Calculated properties

Within PBEsol, the ordered Hf0.75Ti0.25C(1 1 0) surface (P4/mmm) (film thickness 6.8 Å) is found to have a surface energy of 1.92 J/m².

Within r²SCAN, substitutional Sn on the Al site (SnAl) (next to 1 Cu and 6 Pt) in Pt3CuAl4 (R3) (x_Sn = 12.5%) is found to have a lattice constant a of 6.931 Å, a lattice constant c of 8.542 Å, a mean distance from the doped site to its 7 nearest neighbours of 2.706 Å and a change in volume per atom of 3.861 %.

An isolated sheet of ordered Ga0.5Al0.5Te (P3m1) (thickness of 2 layers) was studied in HSE06@PBE, where its calculated band gap equals 1.63 eV.

Within r²SCAN, the neutral Al self-interstitial (Al_i) in MnZnAl4Te8 (P1) (28 atoms/cell) is found to have a net spin moment of the cell of 9 μB and a largest spin moment on one atom of 4.204 μB.

Within LDA, the NiAuSn8(0 1 0) surface (C222) (film thickness 11.6 Å) (remark: doubtful: it includes the strain energy of another functional's geometry) is found to have a surface energy of 0.52 J/m².

Within PBEsol+D3(BJ), the B1 CsCl(1 1 0) surface (film thickness 9.8 Å) is found to have an ionization potential of 5.40 eV. Experimentally, CsCl (Pm-3m) has an ionisation energy of 7.71 eV (photoelectric threshold).

Within PBEsol, a neutral Ti-on-Sr antisite in cubic SrTiO3 (Pm-3m) (40-atom cell, from the pure elements) is found to have a defect formation energy of 5.04 eV.

CdHfO3 (Cm) was studied in LDA, where its calculated widest gap near the Fermi level equals 1.934 eV and its calculated gap between filled and empty levels equals 1.934 eV.

An isolated sheet of WS2 (P6_3/mmc) (thickness of 3 layers) was studied in LDA, where its calculated band gap equals 1.06 eV. Experiment gives WS2 (P63/mmc) a band gap of 2.14 eV (film, 1 layer).

Within HSE06@PBE, anti-K2NiF4-type Ca4Bi2O is found to have a calculated smallest direct gap of 1.942 eV.

the wurtzite CdS(11-20) surface (film thickness 4.2 Å) was studied in LDA, where its calculated smallest direct gap equals 2.509 eV. Experimentally, bulk CdS (P63mc) has a band gap of 2.4 eV (bulk).

Within PBE, the ordered TiSi0.5Ge0.5(0 1 0) surface (C2/m) (film thickness 3.7 Å) is found to have a work function of 3.82 eV.